Computed values

* GeBi2Te4 (space group R-3m, no. 166): r²SCAN+rVV10 calculated widest gap near the Fermi level 0.738 eV, calculated gap between filled and empty levels 0.738 eV; vs measured: band gap 0.18 eV
* beta-lead(II) fluoride, S_{F}, 1/16 substitution: GGA-PBEsol calculated widest gap near the Fermi level 3.082 eV, calculated gap between filled and empty levels 0.000 eV; vs measured: undoped PbF2 (Fm-3m): band gap 5.84 eV (298 K, reflectance)
* sodium sulphate-V, Na_{i}^{×}, supercell size: 42 atoms: GGA-PBEsol calculated widest gap near the Fermi level 4.942 eV, calculated gap between filled and empty levels 0.000 eV
* Sb2Se2Te, V_{Sb}^{×} (next to 6 Se) in a sheet, in-plane strain εxx = εyy = -1.5%, 35 atoms per cell: r²SCAN calculated widest gap near the Fermi level 1.161 eV, calculated gap between filled and empty levels 0.000 eV
* Te11Se (space group P1, no. 1): HSE03 calculated widest gap near the Fermi level 0.729 eV, calculated gap between filled and empty levels 0.729 eV
* Ga2AsP (space group P3m1, no. 156): HSE06@PBE calculated widest gap near the Fermi level 1.738 eV, calculated gap between filled and empty levels 1.738 eV; vs measured: Ga2AsP (alloy, F-43m): band gap 2.0 eV (300 K)
* 2H-tungsten diselenide, W-site vanadium, biaxial ε∥ = -0.5% on (0001), 25% V: HSE (remark: doubtful) calculated widest gap near the Fermi level 0.427 eV; vs measured: undoped WSe2 (P63/mmc): band gap 1.2 eV (indirect)
* Ga2Al3P4As (space group Cm): GGA-PBEsol calculated widest gap near the Fermi level 1.408 eV, calculated gap between filled and empty levels 1.408 eV